Calculated properties

PbYCl₅ in C2; r2SCAN+rVV10; E_form: -2.1 eV atom⁻¹
RbZn3ScS5 in R3m; HSEsol; V/N: 21 Å³/atom
Li5AuBi2 in R-3m; r2SCAN+rVV10; V/N: 21 Å³/atom
MnNiSi in P-62m; DFT (r2SCAN) (remark: the magnetic order is undecided); largest site-resolved magnetic moment: 3.30 μ_B; J_s: 1.05 T; abs((N_↑ − N_↓)/(N_↑ + N_↓)) at E_F: 16 %; lowest energy among non-FM spin configurations, referenced to FM: 2 meV per magnetic atom [measured: MnNiSi (Pnma): saturation moment per atom 0.8733 μB (saturation magnetization)]
K₂NiPdF₆ in Pmn2₁; r2SCAN+U; largest site-resolved magnetic moment: 1.72 μ_B; J_s: 0.00 T
NaPS₃ in P2₁/m; DFT-PBE; E_form: -0.6 eV atom⁻¹
TlSe-type thallium indium disulfide; HSE06 with spin-orbit coupling; calculated band gap: 1.2 eV [measured: TlInS2 (monoclinic layered, C2/c): band gap 2.23 eV (300 K, optical measurements)]
NaBiO₂ in C2/c; DD-r2SCANH with spin-orbit coupling; calculated band gap: 2.7 eV